Simulation summary

formula & space group & case & method & result & lab value \\
\hline
GaAl3O6 & #8 & H_{i} center & the study of a defect (r2SCAN, against HSE06's band edges) & formation energy of the defect with the Fermi level at mid-gap, under growth conditions that favour it 1.01 eV & - \\
MgNi3B & #221 & (310) surface & r2SCAN+rVV10 & work function φ 4.61 eV & - \\
Pr2PdSn6 & Cmmm & (010) surface & r2SCAN meta-GGA & surface formation energy 0.84 J m-2 & - \\
GaSn2Bi & #122 & (114) surface & r2SCAN+rVV10 & surface formation energy 0.64 J m-2 & - \\
YCdTiO4F & #62 & - & HSE06 hybrid DFT & volume 13.7 Å^3/atom & - \\
B-V2O5 & C2/c & (001) surface & r2SCAN+U+rVV10 & surface formation energy 0.61 J m-2 & - \\
KNaSr4Si4P2N12 & P21 & - & DFT (PBEsol) & E_form -1.08 eV per atom & - \\
Ta2NbTe2 & #139 & - & r2SCAN+rVV10 & bulk modulus 68 GPa & - \\
BaHfV2O8 & #12 & H_{i} center & derived from HSE06, and from the study of a defect (r2SCAN, against HSE06's band edges) & E_form(H⁺) at the H donor level 1.18 eV & - \\
K3Au4Te4 & Pbam & - & r2SCAN meta-GGA & bulk modulus 24 GPa & - \\
Ga9Sb7Se9 & #143 & - & r2SCAN+D4 & E_form -0.45 eV per atom & - \\
BaCu2O2 & #141 & - & r2SCAN meta-GGA & E_form -1.50 eV per atom & - \\
MgHf3C2N2 & R-3m & - & r2SCAN meta-GGA & volume 11.9 Å^3/atom & - \\
Zn2Sn3Ta2O13 & #14 & - & r2SCAN meta-GGA & volume 11.6 Å^3/atom & - \\
BiGaWO6 & P31c & - & r2SCAN meta-GGA & volume 13.0 Å^3/atom & - \\
NbNi2Cu2 & Cmcm & (151) surface, no spin & r2SCAN meta-GGA & surface formation energy 1.97 J m-2 & - \\
sodium ferrate & #63 & (110) surface & r2SCAN+U+rVV10 & surface formation energy 0.46 J m-2 & - \\
Sc2Pd8Si3As2 & #64 & - & r2SCAN meta-GGA & bulk modulus 148 GPa & - \\
AgCu3In4Te8 & #1 & (102) surface & HSE06, as a correction to r2SCAN+rVV10 & ionisation potential at the HSE06 level 5.22 eV; hybrid-functional (HSE06) electron affinity at the most stable facet 4.22 eV & - \\
In6W2TeO18 & #150 & - & r2SCAN meta-GGA & mass density 7.35 g/cc; energy above the convex hull of competing phases 4 meV per atom; E_coh 4.98 eV per atom & - \\
cadmium chloride & #164 & - & an optimally tuned hybrid (PBE-based, with a spin-orbit correction) & calculated energy difference ΔEg between the smallest direct and fundamental band gaps using the optimally tuned (OT) hybrid 0.14 eV & - \\
MgSi2B12 & #55 & - & HSEsol & net magnetic moment μ 0.00 μ_B/atom & - \\
K8Ag8Mg8HfSn7O32 & #1 & - & HSE06 hybrid DFT & calculated electronic band gap 2.94 eV & - \\
CuMg31Ti7NbN32 & #1 & - & r2SCANh & calculated energy gap including spin-orbit interaction 2.04 eV & - \\
K4Na14Ba9O18 & C2/m & - & r2SCAN+rVV10 & shear elastic modulus 28 GPa; Young's modulus 70 GPa & - \\
Ti4GeSi7 & #24 & - & r2SCAN meta-GGA & calculated electronic band gap 0.00 eV & - \\
Li6TlLa3Te8 & #164 & - & r2SCAN+rVV10 & net magnetic moment μ 0.00 μ_B/atom & - \\
MgAs2O5 & #2 & - & r2SCAN, with faces that a learned potential relaxed and DFT didn't & 5 nm particle formation energy from slabs optimized with a machine learning potential rather than DFT -1.725 eV per atom & - \\
RaRhAl4 & #51 & - & DFT (PBEsol) & mass density 5.56 g/cc; N(EF) 0.36 per eV per atom & - \\
CsZn4As3 & P4/mmm & - & r2SCAN+rVV10 & volume 22.7 Å^3/atom & volume 23.08 Å³/atom (200 K, diffraction) \\
Ti2GeSe & #51 & (011) surface & r2SCAN+rVV10 & work function φ 4.51 eV & - \\
YAuS2 & #166 & (01-12) surface & r2SCAN+rVV10 & ionization potential 5.89 eV & - \\